How well do first-principles methods describe La4Cu6MnS10 (P-1)?

Volume. In the lab it is 19.36 Å³/atom (diffraction). Calculations give 18.5 Å³/atom with PBEsol, 18.98 Å³/atom with vdW-DF3-opt2, 19.09 Å³/atom with rev-vdW-DF2, 17.96 Å³/atom with LDA, 20.53 Å³/atom with LAK, 19.91 Å³/atom with rVV10, 18.95 Å³/atom with revTPSS, 19.49 Å³/atom with optB88-vdW, 19.51 Å³/atom with PBE, 19.49 Å³/atom with HSE06, 19.48 Å³/atom with PBE0, 19.37 Å³/atom with r2SCAN, 20.02 Å³/atom with revPBE and 19.65 Å³/atom with PBE+U.